Computed values

## Ti5CuBi3 (P6_3/mcm, No. 193)
DFT-r2SCAN results
mean atomic volume: 18.7 Å³ per atom

## Cr2XeF10 (P-1, No. 2)
r²SCAN+U+rVV10 results
mean atomic volume: 14.5 Å³ per atom

## Sc4FePd (C2/c, No. 15)
DFT-r2SCAN results
mean atomic volume: 20.4 Å³ per atom

## ScNi2In (Pmma, No. 51)
DFT-r2SCAN results
mean atomic volume: 16.1 Å³ per atom

## Rb4Sm3PuS8 (R-3m, No. 166)
r²SCAN+rVV10 results
mean atomic volume: 28.2 Å³ per atom

## Ti2V5Mo4 (C2/m)
DFT-r2SCAN results
mean atomic volume: 14.6 Å³ per atom

## Sr2SnS4 (Cmmm, No. 65)
r²SCAN+rVV10 results
mean atomic volume: 28.7 Å³ per atom
experimental value: Sr2SnS4 (Ama2): volume = 26.61 Å³/atom (diffraction)

## AuBi2As (R-3m, No. 166)
r²SCAN+rVV10 results
mean atomic volume: 25.6 Å³ per atom